First-principles data

According to DFT-r2SCAN, Mn$_{3}$Co$_{2}$Si$_{3}$ (P6$_{3}$/mcm, #193) has a magnetization M of 1.29 μ_B/atom.
At the r2SCAN+U+rVV10 level, WOBr$_{3}$ (P4$_{2}$/mnm, #136) shows a formation energy per atom of -1.02 eV atom⁻¹. When WOBr3 (phase not stated) is measured, the formation enthalpy is -527 kJ/mol (single crystal).
At the DFT-r2SCAN level, SrMnP2 (Cmme) shows a maximum magnetic moment on an individual atom of 3.39 Bohr magnetons, a magnetization of 0.00 T and a lowest energy among non-FM spin configurations, referenced to FM of -174 meV per magnetic atom.
According to DFT-r2SCAN, ordered Na$_{0.5}$Li$_{2.5}$BN$_{2}$ (Cmmm, #65) has a density of 1.88 g/cm³, a formation energy with respect to competing phases of 29 meV atom⁻¹ and a cohesive energy of 4.27 eV atom⁻¹.
According to DFT-PBE, HfCu (P4/nmm) (no spin) has a bulk modulus K of 127 GPa.
At the r2SCAN+rVV10 level, AgI (F-43m) shows a volume of 34.6 Å³ per atom. In the lab, it shows a volume of 34.31 Å³/atom (diffraction).
At the r2SCAN+U fit to orders level, Cr$_{2}$ClF$_{5}$ (C2, #5) (transition: Néel) shows a paramagnetic Curie temperature θ$_{p}$ by total-energy mapping of magnetic orders of -46 K.
According to DFT-r2SCAN, L12 Fe$_{3}$Ga has a maximum magnetic moment on an individual atom of 2.60 Bohr magnetons, a magnetization of 1.75 T, a magnitude of the spin polarisation P at the Fermi energy of 48 % and a lowest energy among non-FM spin configurations, referenced to FM of 155 meV per magnetic atom. In experiments on Fe3Ga (Fm-3m), the ordered moment is 2.18 μB (for Fe, 298 K, site D).